DFT results

Experimentally, BaLa2ZnO5 (I4/mcm) has an optical gap of 4.7 eV (roughly, from a Tauc plot for an indirect gap, at an unstated temperature, by diffuse reflectance, on a powder). At the r²SCAN level, BaLa2ZnO5 [I4/mcm] shows a computed band gap of 3.60 eV.
Experiment gives NaH (rock-salt, Fm-3m) a formation enthalpy of -56.3 kJ/mol (298 K). According to r²SCAN, sodium hydride (NaH) [P63/mmc] has an energy of formation of -0.24 eV per atom.
At the r²SCAN level, NaBaMgAg [P4/nmm] shows an energy of formation of -0.15 eV per atom.
Experiment gives La (α, hexagonal, P63/mmc) a work function of 3.5 eV. At the GGA-PBE level, a (11-20)-oriented surface of lanthanum metal (La) [P6/mmm] shows a work function of 3.06 eV.
At the r²SCAN level, N_O in Ba2Cu2O3 [C2/m] shows a defect's Huang-Rhys factor of 10.0 and a room-temperature width of the acceptor's emission band of 0.40 eV.
According to r²SCAN, MoS2–WS2 alloy (25% WS2) doped with Ta to 10^18.5 cm⁻³, grown at 800 °C, anion share 0.6 and a hydrogen partial pressure of 10^−4 bar, with a post-growth anneal at 675 °C (remark: hydrogen from H2 or its compound with the anion, whichever gives it the lower chemical potential; in holes, at the solubility limit) has a log10 of the doping limit per cm³ of 20.66.
At the r²SCAN level, MgScAlO4 [P2/m] shows a volume of 10.7 Å³ per atom.
According to HSE06 defect energies in mass action, MoSe2–MoS2 alloy (40% MoS2) doped with Ta to 10^20.7 cm⁻³, grown at 1100 °C, anion share 0.3 and a hydrogen partial pressure of 10^−4 bar, with a post-growth anneal at 675 °C (remark: hydrogen from H2 or its compound with the anion, whichever gives it the lower chemical potential; in holes, at the solubility limit) has a log10 of the doping limit per cm³ of 20.88.
According to HSE06+D3, Zn2P2SeS5 [P-1] has a volume of 19.3 Å³ per atom.
When BiPO4 (P21/c) is measured, the optical gap is 3.8 eV (from a Tauc plot for an indirect gap, at an unstated temperature, by diffuse reflectance, on a powder). According to r²SCAN, BiPO4 [I41/a] has a computed band gap of 4.24 eV.
According to PBEsol, Si: silicon with 2 B, 1 F and 1 H added, and 1 Si removed, in charge state −1, structure 9a4e2a has an energy from the start of -0.15 eV.
At the GGA-PBE level, a (10-11)-oriented surface of hcp technetium [P63/mmc] shows a surface energy of 2.81 J/m².